Simulation summary

the Ta-Ni-Pd compound Ta₄NiPd₅ in Cmmm was studied in r²SCAN+rVV10, where its volume equals 15.3 Å³ per atom. Within r²SCAN0, Sr₂Ag₂PAs in P6̄m2 (pressure: 4 GPa) is found to have a volume of 22.5 Å³ per atom. BaAgO₂ (barium silver oxide) in Cmmm was studied in DFT (PBEsol), where its volume equals 17.2 Å³ per atom. iodine(III) fluoride in Cmc2₁ (pressure: 4 GPa) was studied in PET-MAD-S 1.6+D3(BJ) (machine-learned potential) (remark: doubtful: this method may have relaxed the cell to another structure than the given one), where its volume equals 15.0 Å³ per atom. Within DFT (PBEsol), SnSi₄Ge₂C in Pm is found to have a volume of 19.3 Å³ per atom. Cu₃InSb (copper indium antimonide) in P6̄m2 was studied in MACE-MPA-0 (machine-learned potential), where its volume equals 18.0 Å³ per atom. Within r²SCAN+SOC, the Sr-Mg-In-Ga compound SrMg₂InGa in Fmm2 is found to have a volume of 26.0 Å³ per atom. Within r²SCAN+D3(BJ)-ATM, LaAuZnSb₂ (lanthanum gold zinc antimonide) in P3m1 is found to have a volume of 27.5 Å³ per atom. the W-Mo-Rh-Cu compound WMoRhCu in Pmmm was studied in DFT-LDA, where its volume equals 13.7 Å³ per atom. Within OFR2, the Lu-Cu-In compound LuCu₄In in F4̄3m (+3.6% equibiaxial strain in (001)) is found to have a volume of 15.3 Å³ per atom. InAlGa₃PAs₄ in Cm was studied in r2SCAN meta-GGA, where its volume equals 23.3 Å³ per atom. Within HISS, Cu₂MnI₄ (copper manganese iodide) in I4̄2m is found to have a volume of 33.2 Å³ per atom. InO in I4/mmm was studied in r2SCAN meta-GGA, where its volume equals 18.3 Å³ per atom. Within BEEF-vdW, HfZrTiSe₆ (hafnium zirconium titanium selenide) in P312 (pressure: 2 GPa) is found to have a volume of 23.9 Å³ per atom. Within PET-OMat-S+D3(BJ) (machine-learned potential), NaInSe₂ (sodium indium selenide) in I4̄2d is found to have a volume of 29.4 Å³ per atom. In experiments on NaInSe2 (R-3m), the volume is 23.79 Å³/atom (diffraction). Within DFT (PBEsol), aluminum orthoniobate in C2/c is found to have a volume of 9.6 Å³ per atom.